DFT results

LiMgPtSn (space group F-43m) by PBE (remark: without LO-TO splitting) -> highest phonon wavenumber at q = 0 (without LO–TO splitting) 342 1/cm
rhombohedral MgHfO3 (space group R3c) by PBE (remark: without LO-TO splitting) -> highest phonon wavenumber at q = 0 (without LO–TO splitting) 743 1/cm
trigonal ordered Si0.5Ge0.5 (space group P3m1), +1.5% equibiaxial strain in (0001) by PET-OMAD-S (machine-learned potential) (remark: without LO-TO splitting) -> highest phonon wavenumber at q = 0 (without LO–TO splitting) 457 1/cm; vs experiment: Si0.5Ge0.5 (diamond-type random alloy, Fd-3m): highest zone-centre phonon 490 cm⁻¹ (film, 300 K, Raman scattering)
InGaSc2N4 (space group P3m1), on the lattice of InGaAl2N4 by PBE (remark: without LO-TO splitting) -> highest phonon wavenumber at q = 0 (without LO–TO splitting) 771 1/cm